[GW (G0W0 from PBE)] cubic perovskite strontium stannate, external pressure of 8 GPa: theoretical band gap = 3.75 eV; vs lab value: SrSnO3 (Pnma) at ambient pressure: band gap 4.1 eV
[revTPSS] indium aluminum nitride In2AlN3 [I-4m2]: theoretical band gap = 0.33 eV
[DFT-PBE] Ti4CoAl7 [Pmmm] (remark: not the ground state): theoretical band gap = 0.00 eV
[DFT-PBEsol] Zr2InC MAX phase: theoretical band gap = 0.00 eV
[DFT-PBEsol] rubidium iron bromide RbFeBr4 [P4/mmm]: theoretical band gap = 0.26 eV
[DFT-PBEsol] scandium indium gallium oxide ScInGa2O6 [Cm], (001) plane strained biaxially by +2%: theoretical band gap = 2.04 eV
[GW (G0W0 from PBE)] InAl3As4 [P-43m]: theoretical band gap = 1.87 eV
[DFT (r2SCAN)] low-temperature phase MnBi [P63/mmc]: theoretical band gap = 0.00 eV; vs lab value: band gap 0 eV (low-temperature phase, NiAs type, metallic, no gap)
[PBE+rVV10L] WSSe [P-6m2], with the lattice vectors of ReSSe: theoretical band gap = 0.80 eV; vs lab value: WSSe (P3m1): optical gap 1.84 eV (film, 1 layer, photoluminescence band centre)
[hybrid DFT (HSE06)] SiC [P3m1], +3% biaxial strain in the (10-10) plane: theoretical band gap = 2.30 eV; vs lab value: unstrained SiC (4H, P63mc): band gap 3.23 eV (indirect)
[DFT-PBEsol] NiFe [R-3m], +2% uniaxial strain along [11-20], other dimensions held: theoretical band gap = 0.00 eV
[DFT-PBE] Pb2HfTiO6 [Fm-3m]: theoretical band gap = 2.42 eV
[DFT-PBEsol] intermetallic AuCu5Sn6 [P-3m1], uniaxially strained by +0.75% along [0001]: theoretical band gap = 0.00 eV
[RPBE] titanium carbide Ti8C5 [R-3m]: theoretical band gap = 0.00 eV
[AM05] Sb2V2P3Cl3 [Pmm2]: theoretical band gap = 0.00 eV
[B3LYP] Cr2OSI2 [Pmm2], external pressure of 3 GPa: theoretical band gap = 1.88 eV